{"compound": "AgAsSr", "space_group": "Immm", "method": "DFT-r2SCAN", "average volume per atom [Å³/atom]": 25, "experimental value": "AgAsSr (P63/mmc): volume 24.55 Å³/atom (diffraction)"}